DFT results

HISS run on Pt-Zn compound PtZn3 (space group P4/mmm) (remark: without LO-TO splitting) finished: highest phonon wavenumber at q = 0 (without LO–TO splitting) = 184 1/cm
MACE-MPA-0 (machine-learned potential) run on Ca-Sc-Li-Ga compound CaScLi2Ga2 (space group P-3m1), lattice parameters set to CaScCu2Ga2 values (remark: without LO-TO splitting) finished: highest phonon wavenumber at q = 0 (without LO–TO splitting) = 420 1/cm
PET-OMat-S (machine-learned potential) run on Ga2B4As3Sb3 (space group P3m1), (0001) in-plane biaxial strain of +1% (remark: without LO-TO splitting) finished: highest phonon wavenumber at q = 0 (without LO–TO splitting) = 633 1/cm
DFT-r2SCAN run on tetragonal zircon BiVO4 (space group I41/amd), +1.6% uniaxial strain along [100] (remark: without LO-TO splitting) finished: highest phonon wavenumber at q = 0 (without LO–TO splitting) = 871 1/cm; vs observed: unstrained BiVO4 (I41/amd): highest zone-centre phonon = 858 cm⁻¹ (Raman)